[HSE06] SrTiF6 (strontium hexafluorotitanate) (R-3m, no. 166): calculated smallest direct gap = 6.761 eV
[r²SCAN+D3(BJ)] coesite (silica), +1.2% (100) biaxial strain: calculated smallest direct gap = 6.533 eV; vs measured: unstrained SiO2 (P42/mnm): optical gap = 8.75 eV (single crystal, 290 K, optical absorption threshold)
[r2SCAN] Au2HPS4 (P1, no. 1), +3% (001) biaxial strain: calculated smallest direct gap = 2.570 eV
[HISS] Ga5PAs3Sb (R3m, no. 160), +2.25% uniaxial deformation along [11-20]: calculated smallest direct gap = 0.772 eV, energy relative to the unstrained cell = 4.855 meV/atom, uniaxial stress, positive in tension = 2.930 GPa
[MGGAC] SrO (strontium oxide) (P63/mmc, no. 194), in the unit cell of BaO: calculated smallest direct gap = 2.958 eV; vs measured: unstrained SrO (phase not stated): smallest direct gap = 5.79 eV (2 K, at X)
[N12-SX] Cu2GaScS4 (I-42m, no. 121): calculated smallest direct gap = 2.353 eV
[HSE06] AlB2P3 (P3m1, no. 156), 8 GPa: calculated smallest direct gap = 2.066 eV
[HISS] SrGeF6 (strontium hexafluorogermanate) (Fm-3m, no. 225): calculated smallest direct gap = 9.985 eV
[r²SCAN+D3(BJ)] CsBrF2 (R-3m, no. 166), +0.75% (0001) biaxial strain: calculated smallest direct gap = 3.666 eV
[SG4] Cu4Zn2Si2Se5S3 (P1, no. 1), shear strain of +6.75% between the [001] and [100] directions: calculated smallest direct gap = 0.847 eV
[r²SCAN-L] ScInSe2 (P63/mmc), -1% biaxial strain in the (0001) plane: calculated smallest direct gap = 1.155 eV
[GW (G0W0@HSE06)] YAl3C3 (P63/mmc, no. 194): calculated smallest direct gap = 1.842 eV
[vdW-DF3-opt2] CsLaSTe (R3m, no. 160): calculated smallest direct gap = 1.909 eV
[CAM-B3LYP] CdHg2ZnS4 (P3m1, no. 156): calculated smallest direct gap = 3.775 eV
[SCAN0] NaCl-type magnesium selenide: calculated smallest direct gap = 4.741 eV; vs measured: MgSe (zinc blende, F-43m): band gap = 4.05 eV (300 K)
[HSE06] SrB2SiO6 (R-3): calculated smallest direct gap = 7.747 eV
[HISS] In2Al3Sb5 (Imm2, no. 44): calculated smallest direct gap = 1.753 eV
[HSE06] Al2B3P5 (Imm2): calculated smallest direct gap = 0.908 eV
[rMGGAC] K2NiF4-type barium orthostannate: calculated smallest direct gap = 4.107 eV
[r²SCAN+rVV10] TiPtSSe3 (Pm, no. 6), +0.75% (100) biaxial strain: calculated smallest direct gap = 0.544 eV
[HSE06] In5P3As2 (Imm2, no. 44): calculated smallest direct gap = 0.964 eV; vs measured: In5P3As2 (alloy, F-43m): band gap = 0.93 eV (film, 4 K, photoluminescence)
[PBEsol] Ga3AlN4 (P-43m, no. 215), +1.6% strain along [001], no Poisson relaxation: calculated smallest direct gap = 2.162 eV; vs measured: Ga3AlN4 (alloy, P63mc): band gap = 3.95 eV (film, 106 nm, 300 K, spectroscopic ellipsometry)
[PBEsol] CsAgH3 (I4/mmm, no. 139): calculated smallest direct gap = 1.557 eV
[r2SCAN] CdTiTeO6 (P312, no. 149): calculated smallest direct gap = 3.046 eV